[the RPA on the volume (on PBEsol's orbitals)] Na6Zn(SO4)4·2H2O (No. 2): V0 (RPA) = 11.29 Å³/atom
[the RPA on the volume (on r2SCAN's orbitals)] MgZnS2 (P-4m2): V0 (RPA) = 21.07 Å³/atom
[the RPA on the volume (on r2SCAN's orbitals)] LiRbCl2 (No. 63): V0 (RPA) = 25.90 Å³/atom
[the RPA on the volume (on r2SCAN's orbitals)] WLi2O4-IV (No. 15): V0 (RPA) = 10.19 Å³/atom [measured: volume = 10.36 Å³/atom (diffraction)]
[the RPA on the volume (on r2SCAN's orbitals)] AlHf2Si (No. 38): V0 (RPA) = 17.91 Å³/atom
[the RPA on the volume (on PBEsol's orbitals)] ilmenite NbNaO3: V0 (RPA) = 12.81 Å³/atom [measured: volume = 12.83 Å³/atom (diffraction)]
[the RPA on the volume (on r2SCAN's orbitals)] BiLi2Se3 (No. 2): V0 (RPA) = 24.25 Å³/atom
[the RPA on the volume (on r2SCAN's orbitals)] ThLaH4 (No. 123): V0 (RPA) = 14.02 Å³/atom
[the RPA on the volume (on r2SCAN's orbitals)] MoLiRbO4 (No. 9): V0 (RPA) = 18.03 Å³/atom
[the RPA on the volume (on r2SCAN's orbitals)] PdNi2Th2 (No. 127): V0 (RPA) = 20.00 Å³/atom
[the RPA on the volume (on r2SCAN's orbitals)] Ni7Fe5 (No. 12): V0 (RPA) = 11.48 Å³/atom
[the RPA on the volume (on r2SCAN's orbitals)] TlLi3Cl6 (No. 146): V0 (RPA) = 20.51 Å³/atom
[the RPA on the volume (on r2SCAN's orbitals)] scheelite-type SrMoO4 (I41/a): V0 (RPA) = 14.55 Å³/atom [measured: volume = 14.55 Å³/atom (diffraction)]
[the RPA on the volume (on r2SCAN's orbitals)] Pd8PbH4 (I4/mmm): V0 (RPA) = 11.47 Å³/atom
[the RPA on the volume (on r2SCAN's orbitals)] β-V2N (No. 162): V0 (RPA) = 10.55 Å³/atom
[the RPA on the volume (on r2SCAN's orbitals)] ZrAg3Te4 (No. 6): V0 (RPA) = 27.81 Å³/atom
[the RPA on the volume (on r2SCAN's orbitals)] AlSc3 (No. 194): V0 (RPA) = 21.91 Å³/atom
[the RPA on the volume (on r2SCAN's orbitals)] Rh5Sr2B4 (No. 69): V0 (RPA) = 14.19 Å³/atom [measured: volume = 14.64 Å³/atom (diffraction)]
[the RPA on the volume (on r2SCAN's orbitals)] K3SbO4 (P2/c): V0 (RPA) = 16.08 Å³/atom
[the RPA on the volume (on r2SCAN's orbitals)] Cd2HgMgS4 (No. 121): V0 (RPA) = 24.46 Å³/atom
[the RPA on the volume (on r2SCAN's orbitals)] Li2MgZrO4 (I-4m2): V0 (RPA) = 9.90 Å³/atom
[the RPA on the volume (on r2SCAN's orbitals)] Li2Ca2P6O18·8H2O (No. 2): V0 (RPA) = 10.14 Å³/atom
[the RPA on the volume (on r2SCAN's orbitals)] Rh4YSr (No. 216): V0 (RPA) = 18.27 Å³/atom
[the RPA on the volume (on r2SCAN's orbitals)] SrAg8Ga4 (I4/mmm): V0 (RPA) = 18.07 Å³/atom